Computed values

GGA-PBEsol gives Cr2Se3 (R-3) a lattice constant a of 6.136 Å, a c-axis lattice parameter of 16.92 Å, a D_calc of 6.155 g/cm^3 and a nearest-neighbor distance averaged over all atoms of 2.484 Å. Experiment gives it a = 6.25, c = 17.28 Å (diffraction). Experiment gives Cr2Se3 (M (monoclinic, I2/m), C2/m) a density of 5.8 g/cm³.
r²SCAN predicts that Pb3S2Se (I4/mmm) (+1% uniaxial strain along [001]) has a lattice constant a of 4.272 Å, a c-axis lattice parameter of 18.30 Å, a D_calc of 7.603 g/cm^3, a nearest-neighbor distance averaged over all atoms of 2.993 Å, a minimum first-shell distance around Se of 3.021 Å and a longest Se–X distance (X = first-shell neighbor) of 3.112 Å.
PBE+U gives BaMnP₂O₇ (P-1) a lattice constant a of 5.520 Å, a unit-cell parameter b of 7.422 Å and a c-axis lattice parameter of 7.678 Å.
GGA-PBE gives germanium(IV) nitride (P31c) (-0.8% biaxial strain in the (0001) plane) a lattice constant a of 8.230 Å, a c-axis lattice parameter of 6.031 Å, a D_calc of 5.143 g/cm^3, a nearest-neighbor distance averaged over all atoms of 1.845 Å, a minimum first-shell distance around N of 1.839 Å and a longest N–X distance (X = first-shell neighbor) of 1.863 Å. In the lab, unstrained Ge3N4 (α, P31c) shows a = 8.196, c = 5.93 Å and a density of 5.25 g/cm³.